Simulation summary

Compound & Space group & System & Theory & Result & experiment \\
\hline
Ba$_2$HfZrO$_6$ & P4/mmm & neutral Hf vacancy, 40-atom host supercell, chemical potentials taken from the elemental phases & GGA-PBEsol & formation energy 16.94 eV & - \\
YScN$_2$ & P4/mmm & (110) facet, slab thickness = 21.3 Å & HSE06 hybrid DFT & theoretical smallest direct gap 1.009 eV & - \\
β-copper tetraiodomercurate & I$\bar{4}$2m & - & DFT-LDA & theoretical band gap 0.76 eV & Cu2HgI4 (I-42m): band gap 1.96 eV (film, optical measurement) \\
monoclinic caustic soda & - & - & GGA-PBEsol & lattice constant a 3.407 Å; lattice constant b 3.371 Å; lattice constant c 5.655 Å; density 2.139 g/cm³; mean distance to the nearest neighbour 1.419 Å; β of the conventional cell 107.0 ° & NaOH (Cmcm): density 2.03 g/cm³ \\
RhCo$_2$ & Immm & - & GGA-PBEsol & mean Fermi velocity 3.014 10⁵ m/s; largest spin moment on one atom 1.861 μB & - \\
Al$_4$PAs$_2$Sb & R3m & - & HSEsol & theoretical band gap 1.03 eV & - \\
BiSb$_2$AsSeTe$_5$ & Cm & - & PBE+D3(BJ) & formation energy -0.11 eV per atom & - \\
GST-124 (GeSb$_2$Te$_4$) & R3m & - & r2SCAN+rVV10 & lattice constant a 4.247 Å; lattice constant c 42.02 Å; density 6.274 g/cm³; mean distance to the nearest neighbour 2.970 Å; mean spacing of the layers 14.01 Å & GeSb2Te4 (stable, layered, R-3m): density 6.467 g/cm³ (calculated from lattice parameters) \\